DFT results

compound, symmetry, method, result, measured
Zr₂Rh, I4/mmm, r2SCAN, σ_abs/V for a small spherical nanoparticle in water at λ = 400–700 nm 13 μm²/μm³; σ_abs/V for a small spherical nanoparticle in water at λ = 700–1350 nm 4.5 μm²/μm³, -
Ba₃LaNb₃O₁₂, R3m, HSE06, calculated minimum direct energy gap 4.24 eV; calculated band gap in the presence of spin-orbit coupling 4.22 eV, "Ba3LaNb3O12 (R-3): band gap = 4.07 eV (powder, diffuse reflectance onset)"
CaNiTi(PO₄)₃, R3c, r²SCAN+U, calculated VBM–CBM gap 0.00 eV, -
Ta2SnB, P63/mmc, r2SCAN, tantalum 5d density of states at the Fermi energy per eV per tantalum atom 0.77; tin 5s density of states at the Fermi energy per eV per tin atom 0.030; tin 5p density of states at the Fermi energy per eV per tin atom 0.21; boron 2p density of states at the Fermi energy per eV per boron atom 0.072, -